Calculated properties

With PBEsol, we obtain for Zn$_3$Ru (P6$_3$/mmc, #194) a formation energy of -0.10 eV/atom.
Calculations on Zr$_2$AgAl (P4/mmm, #123) (+1% strain applied along the [110] axis) with PBEsol yield a lowest optical phonon at the zone centre (negative if imaginary) of 112.9 cm⁻¹.
Calculations on RbCa$_2$BO$_3$Br$_2$ (R32, #155) with r2SCAN (remark: without LO-TO splitting) yield a highest zone-center phonon of 1232 cm-1.
With r2SCAN, we obtain for TaNiSi (F-43m) a formation energy of -0.36 eV/atom.
Calculations on Al$_3$Ga$_5$C$_2$O$_8$ (P1, #1) with r2SCAN yield a density of 4.087 g/cm³, a mean distance to the nearest neighbour of 1.829 Å, a lattice constant a of 5.245 Å, a lattice constant b of 5.246 Å, a lattice constant c of 9.267 Å and a mean distance from Al to its 4 nearest neighbours of 1.832 Å.
Calculations on ZrPt$_8$ (I4/mmm, #139) (using the WPt$_8$ cell parameters) with GFN1-xTB (tight binding) yield a lowest optical phonon at the zone centre (negative if imaginary) of 71.36 cm⁻¹.
Calculations on BaAuAl$_6$ (P4/mmm, #123) with PET-OMAD-S (machine-learned potential) yield an elastic constant C44 of 40.97 GPa, a Poisson's ratio (Hill average) of 0.271, a longitudinal speed of sound in a polycrystal of 4.802 km/s, a transverse speed of sound in a polycrystal of 2.691 km/s and an elastic Debye temperature of 323.7 K.
With PET-MAD-S 1.6 (machine-learned potential), we obtain for Zr$_2$Mo$_3$N$_5$ (P-6m2, #187) an elastic constant C44 of 99.96 GPa, a Poisson's ratio (Hill average) of 0.275, a longitudinal speed of sound in a polycrystal of 7.186 km/s, a transverse speed of sound in a polycrystal of 4.002 km/s and an elastic Debye temperature of 597.2 K.
With HSE06, we obtain for BaHfSe$_3$ (R-3c, #167) (using the BaHfS$_3$ cell parameters) a mean distance to the nearest neighbour of 2.641 Å and a mean distance from the Se site to its 2 nearest neighbours of 2.532 Å.
With r2SCAN, we obtain for ordered Si$_{0.5}$Ge$_{0.5}$ (P2$_1$, #4) (-3% strain applied along the [100] axis) a static dielectric constant of 21.6.
With AM05, we obtain for SrZnCdF$_6$ (P312, #149) (+1% (0001) biaxial strain) a volume of 15.6 Å³/atom.
Calculations on stannite Cu2CdSiTe4 (I-42m) (+1.5% biaxial strain in the (001) plane) with LDA yield a lowest optical phonon at the zone centre (negative if imaginary) of 40.04 cm⁻¹.
Calculations on AgZn2AlS3O (Cm) with PBEsol yield a transverse speed of sound in a polycrystal of 2.474 km/s and an elastic Debye temperature of 317.7 K.
With PBEsol, we obtain for MgZn$_4$Se$_2$Te$_3$ (R3m, #160) (remark: doubtful) a mean electronic relative permittivity of 7.948 and a long-wavelength refractive index (mean over directions) of 2.819.
With HSE06, we obtain for CuAsTe (Pnma, #62) a density of states within about 0.4 eV of the Fermi level of 0.126 states/eV per atom.
With PBEsol, we obtain for LiPtIn2 (Fm-3m) a lattice constant a of 6.511 Å, a density of 10.39 g/cm³ and a mean distance to the nearest neighbour of 2.819 Å.
Calculations on zinc-blende GaAs (under +6.75% shear between [001] and [110]) with PBEsol (remark: without LO-TO splitting) yield a highest zone-center phonon of 270 cm-1. In the lab, unstrained GaAs (F-43m) shows a highest zone-centre phonon of 268.2 cm⁻¹ (far-infrared ellipsometry).
With LDA, we obtain for ordered GeAs$_{0.75}$P$_{0.25}$ (I4mm, #107) a density of states within about 0.4 eV of the Fermi level of 0.260 states/eV per atom and an energy of mixing from GeP and GeAs in the I4mm structure of 9.773 meV/atom.
With HSE06, we obtain for RuAlCl6 (R-3m) (remark: not the ground state) a magnetic moment of 0.00 μB/atom.
With PBEsol, we obtain for K$_2$TlAsF$_6$ (R3, #146) an electron effective mass of 0.90 m_e.
Calculations on wurtz-stannite Ag$_2$CdSiS$_4$ (under +2.4% shear between [010] and [100]) with HSE06 (remark: without LO-TO splitting) yield a highest zone-center phonon of 528 cm-1.
With PBEsol0, we obtain for ZnSiN$_2$ (R3m, #160) a theoretical smallest direct gap of 2.760 eV.
Calculations on HfMoSe3Te (P3m1) with r2SCAN+rVV10 yield a density of 7.358 g/cm³, a mean distance to the nearest neighbour of 2.640 Å, a lattice constant a of 3.547 Å, a lattice constant c of 13.24 Å and a mean distance from the Hf site to its 6 nearest neighbours of 2.656 Å.
Calculations on AuSbSn (F-43m, #216) with LAK yield a mean Fermi velocity of 5.785 10⁵ m/s.
Calculations on Cs2AlBr5 (P4/mmm) with HSE06 yield a theoretical band gap of 3.81 eV.
Calculations on Hf$_3$Ti$_3$Mo$_2$WCu$_3$ (Imm2, #44) with SOGGA yield a density of states within about 0.4 eV of the Fermi level of 0.732 states/eV per atom and an energy of mixing from HfTiMoCu and HfTiWCu in the F-43m structure of -0.997 meV/atom.
With HSE06, we obtain for Pt3B (P6322) a theoretical band gap of 0.00 eV.
Calculations on Mg$_3$Zn$_2$STe$_4$ (Cm, #8) with PET-MAD-S 1.6 (machine-learned potential) yield a shear modulus (Hill average) of 17.93 GPa, a Young's modulus (Hill average) of 47.26 GPa, a Poisson's ratio (Hill average) of 0.318, a longitudinal speed of sound in a polycrystal of 3.978 km/s, a transverse speed of sound in a polycrystal of 2.055 km/s and an elastic Debye temperature of 222.5 K.
Calculations on LaY$_3$Sc$_4$Sb$_4$ (I4mm, #107) with LDA yield a density of states within about 0.4 eV of the Fermi level of 0.975 states/eV per atom.
Calculations on NbRu$_3$Si$_4$ (R3, #146) with PBEsol yield an elastic constant C33 of 411.0 GPa, an elastic constant C44 of 81.37 GPa, a Poisson's ratio (Hill average) of 0.302, a longitudinal speed of sound in a polycrystal of 6.751 km/s, a transverse speed of sound in a polycrystal of 3.596 km/s and an elastic Debye temperature of 502.3 K.
Calculations on ZrSnPtS$_4$Se$_2$ (Cm, #8) with r2SCAN+rVV10 yield a highest zone-centre vibration of the computed cell of 366.1 cm⁻¹.
With PET-OMAD-S (machine-learned potential), we obtain for zinc-blende MgSe a volume of 26.2 Å³/atom.